Computed values

Compound, Space group, System, Theory, Result, measured
Ta₂NbW₅, No. 115, -, r2SCAN, unit-cell parameter a 4.534 angstrom; cell length c 6.426 angstrom; volumetric mass density 17.27 g cm⁻³; mean NN distance 2.774 angstrom, -
ordered In₀.₈Al₀.₂As₀.₂Sb₀.₈, No. 160, -, r2SCAN, unit-cell parameter a 4.522 angstrom; cell length c 55.33 angstrom; volumetric mass density 5.329 g cm⁻³; mean NN distance 2.729 angstrom, -
SrPtGe₃, No. 107, +2.4% strain applied along the [001] axis, r2SCAN, unit-cell parameter a 4.476 angstrom; cell length c 10.35 angstrom; volumetric mass density 8.015 g cm⁻³; mean NN distance 2.668 angstrom; shortest Pt nearest-neighbour distance 2.497 angstrom; distance from Pt to its farthest first-shell neighbor 2.514 angstrom, "unstrained SrPtGe3 (I4mm): a = 4.486, c = 10.136 Å (X-ray powder diffraction)"
Zr2As, I4/mmm, -2% uniaxial strain along [001], r2SCAN, unit-cell parameter a 3.964 angstrom; cell length c 14.92 angstrom; volumetric mass density 7.294 g cm⁻³; mean NN distance 2.759 angstrom; shortest Zr nearest-neighbour distance 2.737 angstrom; distance from Zr to its farthest first-shell neighbor 2.864 angstrom, -
BiSI, No. 12, -, r2SCAN+D3(BJ), unit-cell parameter a 12.67 angstrom; lattice parameter b 4.133 angstrom; cell length c 8.887 angstrom; volumetric mass density 6.454 g cm⁻³; mean NN distance 2.814 angstrom; β (conventional cell) 125.6 deg, "BiSI (paraelectric phase I, Pnma): density 6.75 g/cm³ (X-ray density)"
CaCuSn, P4/nmm, -, r2SCAN, unit-cell parameter a 4.482 angstrom; cell length c 6.935 angstrom; volumetric mass density 5.301 g cm⁻³; mean NN distance 2.810 angstrom, -
TiV₂Ir, No. 216, -, r2SCAN, unit-cell parameter a 6.058 angstrom; volumetric mass density 10.22 g cm⁻³; mean NN distance 2.623 angstrom, -
HfSe₃, No. 11, +1.5% strain applied along the [010] axis, r2SCAN+D3(BJ), unit-cell parameter a 5.385 angstrom; lattice parameter b 3.780 angstrom; cell length c 9.419 angstrom; volumetric mass density 7.260 g cm⁻³; mean NN distance 2.535 angstrom; shortest Hf nearest-neighbour distance 2.717 angstrom, "HfSe3 (P21/m): a = 5.379 Å (295 K, powder X-ray diffraction, on the paper's own axes)"